Simulation summary

At the r2SCAN+rVV10 level, B1 barium selenide (remark: without LO-TO splitting) shows a highest-frequency Γ mode without LO–TO splitting of 111 cm-1. Experimentally, it has a highest zone-centre phonon of 100 cm⁻¹ (infrared reflection TO mode).
At the BEEF-vdW level, rock salt silver(I) fluoride (space group Fm-3m) (remark: without LO-TO splitting) shows a highest-frequency Γ mode without LO–TO splitting of 150 cm-1. In the lab, it shows a zone-centre TO phonon of 5.1 THz (NaCl structure).
According to revTPSS, γ-CuBr (space group F-43m) (remark: without LO-TO splitting) has a highest-frequency Γ mode without LO–TO splitting of 128 cm-1. Experimentally, CuBr (F-43m) has a highest zone-centre phonon of 138 cm⁻¹ (single crystal, 80 K, Raman).
At the DFT-PBEsol level, ruthenium(IV) oxide (RuO2) (space group P4_2/mnm) (remark: without LO-TO splitting) shows a highest-frequency Γ mode without LO–TO splitting of 715 cm-1. When it is measured, the highest zone-centre phonon is 716 cm⁻¹ (rutile, single crystal, B2g, highest of Raman-active modes only, Raman scattering).
According to revPBE, wulfenite (lead(II) molybdate) (remark: without LO-TO splitting) has a highest-frequency Γ mode without LO–TO splitting of 851 cm-1. Experimentally, it has a highest zone-centre phonon of 866 cm⁻¹ (powder, Raman).
According to BLYP, rock-salt CoO (space group Fm-3m) (remark: without LO-TO splitting) has a highest-frequency Γ mode without LO–TO splitting of 324 cm-1. When CoO (Fm-3m) is measured, the highest zone-centre phonon is 336 cm⁻¹ (at room temperature, by infrared reflectivity, on a single crystal).
According to AM05, RbCoF3 (space group Pm-3m) (remark: without LO-TO splitting) has a highest-frequency Γ mode without LO–TO splitting of 356 cm-1. When it is measured, the highest zone-centre phonon is 372.6 cm⁻¹ (infrared reflectivity fit).
At the LAK level, CsCl-type TlBr (space group Pm-3m) (remark: without LO-TO splitting) shows a highest-frequency Γ mode without LO–TO splitting of 33 cm-1. As measured, it has a zone-centre TO phonon of 43 cm⁻¹ (infrared reflectivity oscillator fit).